Simulation summary

Calculations on 2H-WSSe (P63mc) (-1% biaxial strain in the (0001) plane) with PET-OMAD-S+D3(BJ) (machine-learned potential) yield an energy relative to the unstrained structure of 3.291 meV/atom and a mean biaxial stress (tension positive) of -3.050 GPa. With r²SCAN+rVV10, we obtain for an ultrathin sheet of S$_{5}$TeW$_{3}$ (remark: doubtful) a VBM depth below vacuum of 5.21 eV. Calculations on AlIn$_{2}$O$_{6}$Sc (No. 123) with GGA-PBE yield a crystallographic density D$_{x}$ of 5.555 g cm⁻³, an average distance from each atom to its closest neighbor of 2.052 angstrom, an a-axis length of 3.924 angstrom, a c-axis length of 7.716 angstrom and a mean distance between the indium site and the 12 closest atoms of 2.761 angstrom. Calculations on an ultrathin sheet of As$_{2}$Ge$_{3}$P$_{4}$Si$_{3}$ with GGA-PBEsol (remark: doubtful) yield a VBM depth below vacuum of 5.52 eV. Calculations on chromium disilicide (CrSi$_{2}$) (No. 225) with GGA-PBE yield a V/N of 15.2 Å^3/atom. In experiments on CrSi2 (P6422), the volume is 12.02 Å³/atom (diffraction). With PBE+U, we obtain for an ultrathin sheet of Br$_{2}$FeGaO$_{2}$ (remark: doubtful) a VBM depth below vacuum of 6.76 eV. Calculations on AlN$_{4}$Sc$_{2}$Y (No. 8) ((100) in-plane biaxial strain of +1.5%) with GGA-PBEsol (remark: doubtful: the gap is so narrow that the bands may be inverted) yield a m$_{h}$* (harmonic average over directions) of 0.441 mₑ. Calculations on La$_{2}$MoN$_{2}$O$_{2}$ (No. 187) (pressure: 2.5 GPa) with GGA-PBE (remark: doubtful) yield a spin polarisation near the Fermi level of -30.86 %. Calculations on BCCo (No. 187) with GGA-PBEsol yield an electronic density of states near the Fermi level (within about 0.2 eV) of 1.043 states/eV per atom, an average Fermi velocity of 1.883 10⁵ m/s, a spin polarisation near the Fermi level of -86.49 % and a maximum spin magnetic moment on a single atom of 1.546 Bohr magnetons. With GGA-PBE, we obtain for HfZrNbN3 (I4mm) (+1.6% biaxial strain in the (001) plane) a perpendicular strain ε$_{⊥}$ along the (001) normal of -0.698 %. With r2SCAN meta-GGA, we obtain for a sheet of SnO a VBM depth below vacuum of 5.69 eV. Calculations on HfO$_{8}$Si$_{2}$Sn (No. 156) (constrained to the SnGeSi$_{2}$O$_{8}$ lattice) with PBE0@PBE yield a calculated E$_{gap}$ of 6.04 eV.